Computed values

According to DFT-PBEsol, Cu₂FeSnS₄ (copper iron tin sulfide) (Fmm2) (+1.5% uniaxial strain along [100]) has a total magnetic moment per atom of 0.0 μB per atom.
At the DFT-PBE level, intermetallic RhCo (P3m1) shows a total magnetic moment per atom of 0.9 μB per atom.
According to PBE+U, SrCrMnO4 (Pmmn) has a total magnetic moment per atom of 0.0 μB per atom.
At the PBE+U level, a sheet of FeCoO4 shows a total magnetic moment per atom of 0.8 μB per atom.
At the MS2 level, ZrCrN₂ (zirconium chromium nitride) (P-6m2) (on the lattice of ZrWN2) shows a total magnetic moment per atom of 0.7 μB per atom.
According to WC, intermetallic NiFe (Pm-3m) has a total magnetic moment per atom of 1.7 μB per atom. Experiment gives Fe0.5Ni0.5 (alloy, Fm-3m) a saturation moment per atom of 1.65 μB (magnetisation).
According to DFT (LDA), a two-dimensional crystal of SnTaVS₆ (tin tantalum vanadium sulfide) has a total magnetic moment per atom of 0.1 μB per atom.
At the AM05 level, Ni₂Li₃SbO₆ (C2/m) shows a total magnetic moment per atom of 0.3 μB per atom.